DFT results

At the TASK level, tetragonal SrO (P4_2/mnm) (cell parameters taken from BaO) shows a calculated minimum direct band gap of 4.344 eV. When unstrained SrO (NaCl structure, Fm-3m) is measured, the smallest direct gap is 5.79 eV (2 K, at X).
At the PBEsol level, monoclinic NaTlCdSe2 (C2/m) (remark: doubtful) shows an average high-frequency dielectric constant of 7.998 and an isotropically averaged refractive index n(λ → ∞) of 2.828.
At the PBEsol+D3 level, rhombohedral AlSe (R-3m) shows a calculated bandgap energy of 0.87 eV.
At the HSE06 level, tetragonal TiVNb6 (P4/mmm) shows a density of electronic states g(E) within roughly 0.2 eV on either side of the Fermi level of 1.294 states/eV per atom.
According to BLYP, V6SiAs (Pm-3) has a V/N of 13.7 Å³ per atom.
At the PBEsol+D3 level, monoclinic Ga3GeCN3 (Pm) (under an applied pressure of 3 GPa) shows a calculated minimum direct band gap of 2.202 eV.
According to PBEsol, V2NiPd5 (I4/mmm) has a heat of formation of -0.20 eV atom⁻¹.
According to r2SCAN, triclinic Cs2ZrBr3Cl3 (P1) (remark: doubtful) has an electron effective mass m* of 2.26 mₑ.
At the r2SCAN level, tetragonal CsRbAu2H6 (I-4m2) (remark: doubtful) shows an electron effective mass m* of 0.46 mₑ.
According to PBEsol, wurtzite AlAs (under an applied pressure of 2 GPa) (remark: without LO-TO splitting) has a top zone-centre optical mode of 368 cm-1. Measurements on AlAs (zinc blende, F-43m) at ambient pressure find a highest zone-centre phonon of 363 cm⁻¹ (Raman).
According to r2SCAN, trigonal InGa5N6 (P31m) has a V/N of 12.0 Å³ per atom.
At the r2SCAN level, tetragonal Ti2AlAg (P4/mmm) (remark: doubtful: a missing or small moment may come from starting with too little spin, or none) shows a heat of formation of -0.16 eV atom⁻¹.
At the PET-OMat-S (machine-learned potential) level, trigonal In3NAs2 (P3m1) shows a V/N of 24.8 Å³ per atom.
According to r2SCAN, M'-type LuTaO4 (under biaxial strain of +2.4% in the (100) plane) (remark: without LO-TO splitting) has a top zone-centre optical mode of 820 cm-1.
At the r2SCAN level, tetragonal ReAlSn (P4/nmm) shows a density of 11.03 g/cm3, an avg. NN distance rNN of 2.701 Å, a unit-cell edge length a of 3.382 Å, a unit cell dimension c of 8.737 Å and an average distance from the Sn site to its 10 nearest neighbors of 2.937 Å.
According to r2SCAN, orthorhombic SnGe5 (Imm2) (under biaxial strain of +4.5% in the (010) plane, other dimensions fixed) has a density of electronic states g(E) within roughly 0.2 eV on either side of the Fermi level of 0.047 states/eV per atom, an E(ε) − E(0) of 44.91 meV/atom and an average in-plane stress (tensile positive) of 5.759 GPa.